DFT results

Formula	Space group	System	Functional	Remark	Computed band gap [eV]	experiment
melilite-type Sr2CdGe2OS6	-	on the r2SCAN structure	DD-RSH-CAM with spin-orbit coupling	-	4.49	band gap = 3.13 eV (tetragonal)
cubic GaN	-	-	B3LYP	-	3.22	band gap = 3.27 eV (zincblende, direct)
Sb5O7I	P21/c	on the r2SCAN+rVV10 structure	an optimally tuned hybrid with spin-orbit coupling	-	4.25	optical gap = 3.3 eV (2MC, single crystal, 298 K, optical absorption edge)
manganese bromide (MnBr2)	P-3m1	-	r2SCAN+D3	D3 may have made this false	3.06	MnBr2 (P-3m1): band gap = 4.4 eV (film, 1 layer, 1.7 K, scanning tunnelling spectroscopy)